SnTe4Ti (P2/m, no. 10), +2% strain along the [010] axis, no transverse cell relaxation
functional: vdW-DF-cx
density of states within about 0.2 eV of the Fermi level: 0.558 states/eV per atom

Al2Mo (Fm-3m, no. 225)
functional: r²SCAN
remark: doubtful
largest spin moment on one atom: 1.745 μB

Cu (Fm-3m)
functional: GGA-PBEsol
volume: 11.3 Å³ per atom
lab value: volume 11.83 Å³/atom (diffraction)

MgH4O2Cl2 (C2/m), +1.12% shear strain between [001] and [010]
functional: GGA-PBE
lowest optical phonon at the zone centre (negative if imaginary): 56.59 cm⁻¹
mean electronic relative permittivity: 2.459
long-wavelength refractive index (mean over directions): 1.568

Au3InSe2 (Pmmm, no. 47)
functional: PET-OMAD-S (machine-learned potential)
remark: doubtful: it relaxed to a cell whose proportions differ from the given one's by over 8%
energy of formation: 0.33 eV per atom

TiTaRuCo (P4mm)
functional: MACE-MPA-0 (machine-learned potential)
volume: 14.5 Å³ per atom

Al2As2InSb (P3m1, no. 156)
functional: r²SCAN
bulk modulus: 60 GPa

fcc Co
functional: SCAN
volume: 10.7 Å³ per atom
lab value: volume 11.13 Å³/atom (diffraction)

In2GaScN4 (P3m1)
functional: GGA-PBEsol
lattice constant a: 3.436 Å
lattice constant c: 11.07 Å
density: 5.874 g/cm³
mean distance to the nearest neighbour: 2.053 Å

Ba3O9Sn2Zr (P4/mmm, no. 123), -1.2% (001) biaxial strain
functional: GGA-PBE
volume: 14.5 Å³ per atom

B6C6LaY (R3m, no. 160), -1% (0001) biaxial strain
functional: GGA-PBEsol
strain normal to the (0001) plane: 1.008 %

AgInSe2 (P3m1)
functional: PBE+D3(BJ)
remark: doubtful
mean Fermi velocity: 2.268 10⁵ m/s

3R-GaSe
functional: GW (G0W0@PBE)
calculated band gap: 1.96 eV
lab value: band gap 2.1 eV (Photoluminescence)

HfO2 (I4/m, no. 87)
functional: r²SCAN+SOC
volume: 14.2 Å³ per atom
lab value: HfO2 (P21/c): volume 11.53 Å³/atom (diffraction)

Mo3S8Ta (Pmm2, no. 25)
functional: GFN1-xTB (tight binding)
remark: doubtful: it relaxed to a cell whose proportions differ from the given one's by over 8%
density of states within about 0.4 eV of the Fermi level: 0.295 states/eV per atom

As2AuMnSr (I-4m2, no. 119)
functional: optB88-vdW
remark: doubtful: it includes the strain energy of another functional's geometry
energy of formation: -0.51 eV per atom

B4Fe2Mo (Immm, no. 71), +2.25% (100) biaxial strain
functional: r²SCAN
net moment: 0.39 μB per atom

GaAlSb2 (P3m1)
functional: GGA-PBE
shear modulus (Hill average): 28.32 GPa
Young's modulus (Hill average): 70.73 GPa
elastic constant C11: 89.99 GPa
elastic constant C12: 29.96 GPa
elastic constant C13: 20.01 GPa
elastic constant C33: 102.2 GPa

Na2Li3F5 (I4/mmm), -1.5% biaxial strain in the (001) plane
functional: GGA-PBE
remark: doubtful
hole mass (harmonic mean over directions): 3.447 m_e

In3GaN4 (P3m1), +1% biaxial strain in the (0001) plane
functional: GGA-PBEsol
volume: 14.7 Å³ per atom

Ge2Sc2Te5 (P-3m1, no. 164)
functional: rVV10
energy of formation: -0.67 eV per atom

PbCdSeTe (R3m)
functional: r²SCAN
remark: without LO-TO splitting
top optical phonon: 133 cm⁻¹

Nb4Co7Cu (P2/m), +1.5% uniaxial strain along [001]
functional: r²SCAN
density of states within about 0.4 eV of the Fermi level: 1.425 states/eV per atom

Sb2Se2Te (R-3m, no. 166), -1% (0001) biaxial strain
functional: PBE+D3(BJ)
energy relative to the unstrained cell: 1.537 meV/atom
mean in-plane stress, positive in tension: -0.878 GPa

ordered In0.25Ga0.75N (P6_3mc, no. 186), applied [1-100]–[0001] shear of +1.12%
functional: r²SCAN
energy relative to the unstrained cell: 0.397 meV/atom
shear stress: 0.924 GPa

AgCoO2 (P4/mmm), at 4 GPa
functional: SCAN
remark: not the ground state
density of states within about 0.2 eV of the Fermi level: 0.364 states/eV per atom
mean Fermi velocity: 5.438 10⁵ m/s
spin polarisation near the Fermi level: -20.64 %
largest spin moment on one atom: 2.675 μB

Br7In4 (R-3m, no. 166)
functional: LDA
calculated smallest direct gap: 2.009 eV

N6Nb5Ti (Cmmm, no. 65)
functional: PET-OMAD-S (machine-learned potential)
energy of formation: -1.32 eV per atom

AgOSeY (R3m, no. 160), 8 GPa
functional: GGA-PBE
volume: 17.4 Å³ per atom

BaCaHf2O6 (Pm, no. 6), +0.75% axial strain in the [010] direction
functional: HSE06@PBE
calculated band gap: 5.30 eV

NaCl-type BrLi, applied [001]–[110] shear of +3.6%
functional: GW (G0W0@PBE)
calculated smallest direct gap: 7.007 eV
lab value: unstrained BrLi (NaCl structure, Fm-3m): band gap 7.95 eV

Co3Mn3Pt2 (P-4m2, no. 115), +1% strain along the [001] axis, no transverse cell relaxation
functional: GGA-PBE
density of states within about 0.2 eV of the Fermi level: 1.448 states/eV per atom
spin polarisation near the Fermi level: -11.64 %
largest spin moment on one atom: 3.301 μB
energy relative to the unstrained cell: 0.586 meV/atom
uniaxial stress, positive in tension: 1.491 GPa